{"compound": "simple cubic elemental bismuth", "space_group": "Pm-3m", "system": "at 2 gigapascals", "method": "PBE", "volume per atom [Å^3/atom]": 33.8, "observed": "Bi (R-3m) at ambient pressure: volume 34.99 Å³/atom (4 K, diffraction)"}
{"compound": "Hf2Zr3O10", "space_group": "I4/mmm", "system": "-1% (001) biaxial strain", "method": "MACE-MPA-0 (machine-learned potential)", "volume per atom [Å^3/atom]": 11.0}